DFT results

r2SCAN meta-GGA run on Na2NiZnO4 in P2/m, uniaxial [100] strain of +2.4% finished: unit-cell parameter a = 5.380 Å, lattice parameter b = 2.918 Å, unit-cell edge length c = 5.508 Å, D_calc = 4.777 g/cm3, nearest-neighbor distance averaged over all atoms = 2.040 Å, shortest Ni–X distance (X in the first shell) = 1.923 Å
r2SCAN meta-GGA run on silver carbonate (Ag2CO3) in P21/m, under 10 GPa pressure finished: unit-cell parameter a = 2.946 Å, lattice parameter b = 9.416 Å, unit-cell edge length c = 4.756 Å, D_calc = 6.949 g/cm3, nearest-neighbor distance averaged over all atoms = 1.594 Å, shortest C–X distance (X in the first shell) = 1.274 Å [experiment: Ag2CO3 (P21/m): a = 4.852, b = 9.549, c = 3.254 Å (295 K, synchrotron X-ray powder diffraction, on the paper's own axes); Ag2CO3 (monoclinic, P21/m) at ambient pressure: density = 6.077 g/cm³ (293 K)]
r2SCAN meta-GGA run on YTl2BiSeS3 in Pm finished: unit-cell parameter a = 7.135 Å, lattice parameter b = 4.106 Å, unit-cell edge length c = 7.883 Å, D_calc = 6.643 g/cm3, nearest-neighbor distance averaged over all atoms = 2.896 Å, angle between the a and c axes of the conventional cell = 107.3 degrees
r2SCAN meta-GGA run on KNaTl2I4 in P2/m, uniaxial [100] strain of -1.5% finished: unit-cell parameter a = 8.334 Å, lattice parameter b = 4.894 Å, unit-cell edge length c = 8.623 Å, D_calc = 4.892 g/cm3, nearest-neighbor distance averaged over all atoms = 3.398 Å, shortest Na–X distance (X in the first shell) = 3.324 Å